Calculated properties

[r2SCAN meta-GGA] tetragonal Ga3 La1 Rh1 (I4mm, No. 107): V/N = 19.8 Å³/atom
[PET-OMAD-S (machine-learned potential)] B2AlN3 (P3m1): V/N = 7.4 Å³/atom
[PET-OMat-S (machine-learned potential)] rhombohedral Rb1 S2 Y1 (R-3m, No. 166), -3% biaxial strain in the (0001) plane: V/N = 26.5 Å³/atom; vs experiment: unstrained Rb1 S2 Y1 (R-3m): volume 26.95 Å³/atom (302 K, diffraction)
[MACE-MPA-0 (machine-learned potential)] B2 MgAg (Pm-3m, No. 221): V/N = 18.5 Å³/atom; vs experiment: volume 17.64 Å³/atom (diffraction)
[rSCAN] cubic perovskite cesium cadmium fluoride, +2% biaxial strain in the (001) plane: V/N = 18.3 Å³/atom
[DFT (PBE)] δ-Al3Ni2 (P-3m1), at 6 GPa: V/N = 13.3 Å³/atom
[DFT-LDA] VFe2Ga (Fm-3m): V/N = 10.9 Å³/atom
[rev-vdW-DF2] rhombohedral B2 P1 Sb1 (R3m, No. 160), +1% biaxial strain in the (0001) plane: V/N = 15.4 Å³/atom
[DFT (PBEsol)] trigonal calcium bismuthide (Ca3Bi2) (P-3m1, No. 164): V/N = 33.8 Å³/atom
[r2SCAN meta-GGA] 3C-silicon carbide, at 10 GPa: V/N = 10.0 Å³/atom; vs experiment: SiC (F-43m) at ambient pressure: volume 10.35 Å³/atom (diffraction)
[DFT (PBEsol)] C11b Hf2Cu: V/N = 18.0 Å³/atom; vs experiment: volume 18.64 Å³/atom (diffraction)
[rSCAN] cubic sodium selenoantimonate (I-43m, No. 217), +1.5% biaxial strain in the (001) plane: V/N = 26.5 Å³/atom; vs experiment: unstrained Na3SbSe4 (I-43m): volume 26.38 Å³/atom (diffraction)
[DFT (PBE)] hexagonal La2O2S (P-3m1): V/N = 20.1 Å³/atom; vs experiment: volume 19.70 Å³/atom (diffraction)
[DFT (PBE)] RhPtAl2 (P4/mmm): V/N = 14.2 Å³/atom
[rigid-ion Morse (force field)] tetragonal Ge1 O4 Si1 (I41md, No. 109): V/N = 8.9 Å³/atom
[PBE+D4] tetragonal Ba2 Be1 N2 (I4/mmm, No. 139): V/N = 20.1 Å³/atom
[DFT (PBEsol)] alpha-lithium magnesium nitride (F-43m, No. 216): V/N = 10.2 Å³/atom
[PET-MAD-S 1.6+D3(BJ) (machine-learned potential)] trigonal Al1 B1 N1 P1 (P3m1, No. 156): V/N = 11.3 Å³/atom
[DFT (PBEsol)] rhombohedral Hg1 S2 Zn1 (R3m, No. 160): V/N = 22.2 Å³/atom
[r2SCAN meta-GGA] L1₁-ordered PtCu, +3% biaxial strain in the (0001) plane: V/N = 14.1 Å³/atom
[EAM (force field)] hcp Re (P63/mmc), at 2 GPa: V/N = 14.6 Å³/atom; vs experiment: Re (P63/mmc) at ambient pressure: volume 14.71 Å³/atom (diffraction)
[AM05] wurtzite GaN (P63mc), -2.25% biaxial strain in the (0001) plane: V/N = 11.0 Å³/atom; vs experiment: unstrained GaN (P63mc): volume 11.52 Å³/atom (diffraction)
[r2SCAN meta-GGA] chalcopyrite-type LiPN2, +2% uniaxial strain along [100]: V/N = 9.4 Å³/atom; vs experiment: unstrained LiPN2 (I-42d): volume 9.31 Å³/atom (diffraction)
[PET-OMAD-S (machine-learned potential)] MgZn3Te4 (P-43m): V/N = 29.3 Å³/atom
[optB88-vdW] NaCl-type strontium telluride: V/N = 37.4 Å³/atom
[r2SCAN+rVV10] zinc-blende GaAs (F-43m), -4.5% biaxial strain in the (111) plane: V/N = 21.0 Å³/atom; vs experiment: unstrained GaAs (F-43m): volume 22.59 Å³/atom (diffraction)
[SCAN] cubic boron arsenide (F-43m, No. 216): V/N = 13.6 Å³/atom; vs experiment: volume 13.63 Å³/atom (diffraction)
[GFN1-xTB (tight binding)] B4PN3 (P-43m): V/N = 7.4 Å³/atom
[Stillinger-Weber (force field)] 4H-zinc sulfide (P63mc, No. 186): V/N = 19.7 Å³/atom; vs experiment: volume 19.81 Å³/atom (4-layer polytype, diffraction)
[PET-OMAD-S (machine-learned potential)] NaCl-type lanthanum monosulfide, +2% biaxial strain in the (001) plane: V/N = 25.4 Å³/atom; vs experiment: unstrained LaS (Fm-3m): volume 25.08 Å³/atom (diffraction)
[PET-OMAD-S (machine-learned potential)] hcp Mg (P63/mmc), +1.5% biaxial strain in the (0001) plane: V/N = 22.9 Å³/atom; vs experiment: unstrained Mg (P63/mmc): volume 23.79 Å³/atom (diffraction)
[DFT-LDA] P-Ti3AlC: V/N = 13.8 Å³/atom